DFT results

| formula | space group | case | theory | remark | result | experimental value |
|---|---|---|---|---|---|---|
| Rh8ScSr7Te8O48 | C2, #5 | - | r2SCAN | - | bulk modulus K 111 GPa | - |
| HfSc17B36 | R-3m, #166 | (01-12) facet | r2SCAN | - | work function Φ 3.78 eV | - |
| Mo7Sc16AgO48 | Fmmm, #69 | - | r2SCAN | - | volume 11.7 Å3/atom | - |
| RuFe3Sc2 | P6_3/mmc, #194 | (0001) facet | r2SCAN+rVV10 | - | work function Φ 3.54 eV | - |
| cubic boron monoarsenide | - | - | HSE06 | - | magnetic moment 0.00 μB/atom | - |
| SnGa2Au2 | P6_3/mmc, #194 | - | r2SCAN | - | volume 20.4 Å3/atom | - |
| AlMn2 | I4/mmm, #139 | no spin | r2SCAN+rVV10 | - | volume 11.2 Å3/atom | - |
| MnCa5O6 | C2/m, #12 | - | r2SCAN | - | magnetic moment 0.00 μB/atom | - |
| Ga9Pd2Ca3 | Immm, #71 | - | r2SCAN | - | magnetic moment 0.00 μB/atom | - |
| Ga3Ni4Si | R3, #146 | (21-31) facet | r2SCAN | - | molecular H2 adsorption energy (DFT, r2SCAN) -0.48 eV | - |
| YCoSi2 | Cmcm | - | r2SCAN | - | magnetic moment 0.00 μB/atom | - |
| Bi3O2S3 | I4/mmm, #139 | (001) facet | band alignment in G0W0 (on r2SCAN's bands) | - | G0W0 ionization potential 5.41 eV; depth of the G0W0 quasiparticle conduction band edge below the vacuum level 4.45 eV; G0W0 driving force for photocatalytic hydrogen evolution at pH 7 -0.42 eV; hole driving force for water oxidation (G0W0, pH 7) 0.15 eV; limiting overpotential available for splitting neutral water at the most stable facet from one-shot GW -0.42 eV | - |
| Ho4SiTe3 | Cmmm, #65 | (201) facet | r2SCAN | on (201), N next to Ho, H to Ho and Si | activation barrier Ea for NH3(ads) dissociation calculated with the r2SCAN functional 1.05 eV; r2SCAN final-state (FS) energy of NH3 split into neighbouring adsorbates -0.71 eV; r²SCAN transition state energy for dissociative chemisorption of NH3 -0.034 eV | - |
| Al2Pd3Hf3 | P6_3/mcm, #193 | (0001) facet | RPBE | - | RPBE adsorption energy of CO -1.84 eV | - |
| strontium fluorosilicate | Fm-3m, #225 | - | r2SCAN+rVV10 | - | magnetic moment 0.00 μB/atom | - |
| SrCo2As2O8 | P-1, #2 | - | r2SCAN+U | - | volume 12.8 Å3/atom | volume = 12.70 Å³/atom (diffraction) |